Calculated properties

tantalum pentafluoride (#12) was studied in HSE06, where its volume equals 18.6 Å^3/atom.
Measurements on Cd4Te6O13Cl6 (P-1) find a volume of 17.57 Å³/atom (293 K, diffraction). Within r²SCAN+D4, Cd4Te6O13Cl6 (P-1) is found to have a volume of 17.6 Å^3/atom.